DFT results

Ni2In-type barium fluoride by r²SCAN -> computed bandgap 6.63 eV; vs experiment: BaF2 (Fm-3m): band gap 10.5 eV
Zn2AgMg3 in P4/mmm by PBEsol -> incompressibility 61 GPa
Ca2SeF2 in I4/mmm by HSE06 -> computed bandgap 3.71 eV
Zr2RuGe in P21/m by r²SCAN -> E_f -0.71 eV/atom
MoVTi2N2 in Imm2 by HISS -> DOS within ~0.2 eV of EF 0.350 states/eV per atom
InAl2As2Bi in Pm by r²SCAN -> lowest Γ-point phonon frequency excluding acoustic modes (imaginary reported as negative) 17.43 cm^-1
HfSiO4 in I41/amd, -3% biaxial strain in the (001) plane by HSE06 -> computed direct gap Eg,dir 7.821 eV
Al4CuCoTa4 in Amm2 by HSE12 -> DOS within ~0.2 eV of EF 0.335 states/eV per atom, spin polarisation near the Fermi level 7.83 %, max. atomic spin moment ms 1.853 μB
antimony trisulfide in R-3m by MACE-MPA-0+D3(BJ) (machine-learned potential) -> V/N 23.6 Å3/atom; vs experiment: Sb2S3 (Pnma): volume 24.22 Å³/atom (128 K, diffraction)
In2Ti6N in Fm-3m by r2SCAN-L -> V/N 16.2 Å3/atom
ZnSb2 in Pna21 by PET-MAD-S 1.6 (machine-learned potential) -> V/N 31.2 Å3/atom
rock-salt ScS in Fm-3m, +2.4% uniaxial strain along [110] by r²SCAN -> DOS within ~0.2 eV of EF 0.517 states/eV per atom, average Fermi velocity 7.322 10⁵ m/s, E(ε) − E(0) 4.075 meV atom⁻¹, uniaxial stress σ (positive in tension) 2.969 GPa
GeSi5C6 in R3 by r²SCAN -> lowest Γ-point phonon frequency excluding acoustic modes (imaginary reported as negative) 231.8 cm^-1, ε∞ (isotropic average) 6.764, orientationally averaged refractive index in the long-wavelength limit 2.601, birefringence n∥ − n⊥ relative to the optic axis 0.061
MnMgP in P4/nmm by HSE06 (remark: doubtful) -> lowest Γ-point phonon frequency excluding acoustic modes (imaginary reported as negative) 154.4 cm^-1
BiAg2AsO6 in C2 by r²SCAN -> minimum distance from Bi to its nearest neighbors 2.110 Å, longest Bi–X distance (X = first-shell neighbor) 2.131 Å
InTiSc2O in P4/mmm by LDA+U+SOC -> DOS within ~0.2 eV of EF 0.634 states/eV per atom, max. atomic spin moment ms 0.751 μB, maximum on-site orbital magnetic moment (absolute value) 0.032 μB
antifluorite K2O in Fm-3m by PBEsol (remark: without LO-TO splitting) -> highest Γ-point phonon frequency 206 cm^-1
SrNiGeZn2 in Cmcm by MACE-MPA-0 (machine-learned potential) -> lowest Γ-point phonon frequency excluding acoustic modes (imaginary reported as negative) 52.45 cm^-1
AlCoMn in P4/nmm by LDA -> V/N 10.9 Å3/atom
AlGaHf4N2 in P-6m2 by HSE06 -> V/N 15.5 Å3/atom
Pb3CdS3Se in R3m, in the unit cell of MgPb3S3Se by HSE06 -> computed bandgap 0.87 eV
Sc4IrPd3 in P4/mmm by HSE06 -> computed bandgap 0.00 eV
CrB-type scandium monosilicide by PBEsol -> V/N 17.6 Å3/atom
Ni2PtFeB2 in Fmm2 by r²SCAN -> DOS within ~0.4 eV of EF 0.637 states/eV per atom, spin polarisation near the Fermi level -29.30 %, highest zone-center phonon frequency of the computed cell 547.5 cm^-1, max. atomic spin moment ms 2.672 μB